GGA-PBEsol predicts that Ga3PAs2 (I-4m2) has a volume of 21.8 Å³ per atom. BEEF-vdW predicts that orthorhombic Y2Ni2In (Immm) has a volume of 20.5 Å³ per atom. SevenNet-l3i5 (machine-learned potential) predicts that orthorhombic Mg3Au2Zn (Cmmm) (uniaxial strain ∥ [010]: -1%) has a volume of 18.0 Å³ per atom. MACE-MPA-0 (machine-learned potential) predicts that triclinic Rb2Al2Se3S (P1) (under 1 GPa pressure) has a volume of 30.1 Å³ per atom. rVV10 predicts that orthorhombic Mo3WS8 (Imm2) has a volume of 18.6 Å³ per atom. GGA-PBEsol predicts that tetragonal Ti8Fe3Ag (P4/mmm) has a volume of 14.4 Å³ per atom. optB88-vdW predicts that triclinic C3S8 (P-1) has a volume of 20.5 Å³ per atom. When C3S8 (P-1) is measured, the volume is 20.98 Å³/atom (diffraction). GGA-PBEsol predicts that cubic PtPdSb4 (Fd-3m) has a volume of 23.3 Å³ per atom. MACE-MPA-0 (machine-learned potential) predicts that tetragonal Ag2PbSiO4 (I-4) has a volume of 15.0 Å³ per atom. GGA-PBEsol gives monoclinic Mn13Co2 (C2/m) (under 7.5 GPa pressure) (remark: doubtful) a volume of 10.1 Å³ per atom. GGA-PBEsol gives hexagonal Mg2NiAl (P63/mmc) (uniaxial strain ∥ [1-100]: +1.5%) a volume of 16.6 Å³ per atom. PET-OMat-S (machine-learned potential) gives In4NAsBi2 (P3m1) a volume of 30.7 Å³ per atom.